1. Ni2Cu3Al3 [P-6m2]: MACE-MPA-0 (machine-learned potential) enthalpy of formation -0.29 eV per atom
2. F6ScY [P-3m1, #164]: mBJ conduction-band effective mass 2.23 mₑ
3. Ti3Ta2Co4Cu [P4mm]: r2SCAN calculated Eg 0.00 eV
4. Ta3SnS6 [P63/mcm], -1% biaxial strain in the (0001) plane: PBE out-of-plane strain normal to (0001) 0.476 %
5. DyNi9Si2 [I41/amd, #141]: PBE enthalpy of formation -0.49 eV per atom
6. NaHgP [P63mc]: r2SCAN (remark: without LO-TO splitting) ω_max(Γ) 219 cm⁻¹
7. KO6ScTi2 [Pmm2, #25]: PBEsol cell volume per atom 12.3 Å^3/atom
8. InN4Sc2Y [P4mm, #99]: revPBE calculated Eg 0.51 eV
9. InTe [I4/mcm]: LDA cell volume per atom 30.1 Å^3/atom; vs measured: InTe (Fm-3m): volume = 29.22 Å³/atom (diffraction)
10. Al5Cu4Mn [Imma, #74]: PBE enthalpy of formation -0.17 eV per atom
11. GaN [P63/mmc, #194]: PBE E − EWZ 609.8 meV/atom
12. B5InN6 [Amm2, #38]: GFN1-xTB (tight binding) (remark: doubtful: it relaxed to a cell whose proportions differ from the given one's by over 8%) calculated Eg 0.94 eV